Benchmark for Zr(SO4)2 (Pnma)

Formation energy
- calculated, r2SCAN meta-GGA: -2.044 eV/atom
- calculated, r2SCAN+rVV10: -2.099 eV/atom
- expt.: -2217.1 kJ/mol, or -2.089 eV/atom (formation enthalpy, 298 K)
- expt.: -2243.5 kJ/mol, or -2.1138 eV/atom (formation enthalpy, 298.15 K)

Volume
- calculated, r2SCAN meta-GGA: 11.77 Å³/atom
- calculated, r2SCAN+rVV10: 11.59 Å³/atom
- expt.: 11.60 Å³/atom (diffraction)

Density
- calculated, r2SCAN+rVV10: 3.69 g/cm³
- calculated, r2SCAN meta-GGA: 3.63 g/cm³
- expt.: 3.71 g/cm³ (α, single crystal, direct density measurement)
- expt.: 3.68 g/cm³ (α, single crystal, X-ray density, X-ray diffraction)